Calculated properties

cubic CoCuCr$_{4}$O$_{8}$ [F$\bar{4}$3m, No. 216] by MACE-MPA-0 (machine-learned potential) (remark: not the ground state) → bulk modulus B 150 GPa
BaZnAsF [P4/nmm] by PBE → bulk modulus B 49 GPa [measured: bulk modulus = 56 GPa (powder, synchrotron XRD in a diamond anvil cell to 17.5 GPa)]
Pd by LAK → bulk modulus B 130 GPa [measured: bulk modulus = 190.9 GPa (fcc)]
MgCu2-type ZrZn$_{2}$ by r2SCAN → bulk modulus B 113 GPa
monoclinic PtPd$_{2}$NiGe$_{4}$ [Pm, No. 6] by PET-OMat-S (machine-learned potential) → bulk modulus B 125 GPa
monoclinic PtNi$_{3}$Ge$_{2}$Si$_{2}$ [Pm, No. 6] by MACE-MPA-0 (machine-learned potential) → bulk modulus B 147 GPa
CuInTe2 [P3m1] by PBE → bulk modulus B 41 GPa [measured: CuInTe2 (I-42d): bulk modulus = 45 GPa (at room temperature)]
trigonal MgCd$_{3}$S$_{2}$Se$_{2}$ [P3m1, No. 156] by PBEsol → bulk modulus B 56 GPa
tetragonal PbTiO$_{2}$Se [P4/mmm, No. 123], on the lattice of PbTiO2S by MACE-MPA-0 (machine-learned potential) → bulk modulus B 135 GPa
VNbC2 [P4/mmm] by PBEsol → bulk modulus B 319 GPa
monoclinic TaNbNi$_{2}$Al$_{4}$ [Cm, No. 8] by PET-OMat-S (machine-learned potential) → bulk modulus B 139 GPa
β-Co by PBEsol → bulk modulus B 248 GPa [measured: bulk modulus = 182 GPa (300 K)]
cubic Ba$_{2}$BiTaS$_{6}$ [Fm$\bar{3}$m, No. 225], at 4 GPa by MACE-MPA-0 (machine-learned potential) → bulk modulus B 66 GPa
rhombohedral BiAs [R3m, No. 160] by PBEsol → bulk modulus B 50 GPa
Nb [Im-3m] by vdW-DF-cx → bulk modulus B 180 GPa [measured: bulk modulus = 170.2 GPa (298 K, isothermal)]
tetragonal TiSiC$_{2}$ [P$\bar{4}$m2, No. 115] by PET-OMat-S (machine-learned potential) → bulk modulus B 173 GPa
cubic Fe4 Mg1 Ni1 O8 [F-43m] by rigid-ion Morse (force field) → bulk modulus B 186 GPa
GaAlNP [P3m1] by PBEsol → bulk modulus B 110 GPa
theta-Al$_{2}$O$_{3}$ by CHGNet 0.3.0 (machine-learned potential) → bulk modulus B 165 GPa [measured: Al2O3 (phase not stated): bulk modulus = 253 GPa]
Ga4P3As [Pm] by GFN1-xTB (tight binding) → bulk modulus B 66 GPa
rhombohedral BaSnS$_{2}$ [R$\bar{3}$m, No. 166] by PBE → bulk modulus B 48 GPa
tetragonal Hf$_{2}$SiN$_{4}$ [I$\bar{4}$2d, No. 122] by PET-MAD-S 1.6 (machine-learned potential) → bulk modulus B 195 GPa
trigonal Hg$_{6}$S$_{5}$Se [P3m1, No. 156] by MACE-MPA-0 (machine-learned potential) → bulk modulus B 46 GPa
monoclinic BeCd$_{2}$HgS$_{4}$ [Pm, No. 6] by PET-OMAD-S (machine-learned potential) → bulk modulus B 64 GPa
orthorhombic NaBiS$_{2}$ [Cccm, No. 66] by PBEsol → bulk modulus B 48 GPa
MgVPCl [P4/mmm] by PET-OMat-S (machine-learned potential) → bulk modulus B 69 GPa
orthorhombic HAlO$_{2}$ [Pnnm, No. 58] by PBE+D3(BJ) → bulk modulus B 217 GPa [measured: HAlO2 (Pmn21): bulk modulus = 162.9 GPa (single crystal, Brillouin scattering)]
hexagonal NaLiS$_{2}$ [P6$_{3}$/mmc, No. 194] by PBEsol → bulk modulus B 32 GPa
trigonal Cu$_{2}$ZrBi$_{2}$ [P$\bar{3}$m1, No. 164] by PET-OMAD-S (machine-learned potential) → bulk modulus B 42 GPa
monoclinic Ca2 Hf1 O6 Ru1 [C2/m] by SevenNet-0 (machine-learned potential) → bulk modulus B 159 GPa
Mg2GeTiO6 [Cc] by SevenNet-l3i5+D3(BJ) (machine-learned potential) → bulk modulus B 102 GPa
orthorhombic AlCoPtNi [Pmm2, No. 25] by PET-OMat-S (machine-learned potential) → bulk modulus B 180 GPa